Simulation summary

Na2Ca11Mg21Ga2O36 (space group P3m1), (0001) surface | r2SCAN meta-GGA (remark: may be polar) | surface energy σ: 2.5 J m-2
K11CuSi12O12N12 (space group P1) | r2SCAN+rVV10 | magnetic moment per atom: 0.0 μB/atom
hexagonal Rb2Zr3Pd9P7 (space group P-6) | r2SCAN+rVV10 | magnetic moment per atom: 0.0 μB/atom
orthorhombic BaCaZn (space group Cmcm) | r2SCAN meta-GGA | ρ: 3.44 g/cm^3 | cohesion energy: 2.01 eV atom⁻¹ | DOS at the Fermi level: 0.82 per eV per atom
ThSn2O4 (space group I4/mmm) | r2SCAN+rVV10 | ρ: 7.79 g/cm^3 | energy relative to competing phases: 47 meV/atom | cohesion energy: 6.14 eV atom⁻¹
orthorhombic Hf2Ti2RuIr3 (space group Amm2) | OFR2 | ρ: 14.61 g/cm^3 | DOS at the Fermi level: 0.44 per eV per atom
double perovskite Ca2AlTaO6, ion: Mn2+, site: Ca | a hybrid's calculation of manganese's light (HSE06 ΔSCF on r2SCAN+U's structure, scaled to measurement) | luminescence energy of divalent manganese: 2.04 eV
tetragonal RbAlSi (space group P4/nmm) | r2SCAN meta-GGA | ρ: 2.87 g/cm^3 | energy relative to competing phases: -30 meV/atom | cohesion energy: 3.12 eV atom⁻¹ | DOS at the Fermi level: 0.16 per eV per atom
AgAu2TaTe4 (space group P-42m) | HSE06 hybrid DFT | computed minimum direct energy gap: 1.97 eV | computed band gap in the presence of spin-orbit coupling: 1.53 eV
tetragonal CuZn2AlTe4 (space group I-42m) | r2SCAN meta-GGA | magnetic moment per atom: 0.0 μB/atom
orthorhombic InAs3O9(011) surface (space group Pna2_1) | r2SCAN meta-GGA | surface energy σ: 0.6 J m-2
monoclinic CaAl3BO7 (space group P2_1/c) | HSE06 hybrid DFT | computed bandgap energy: 6.5 eV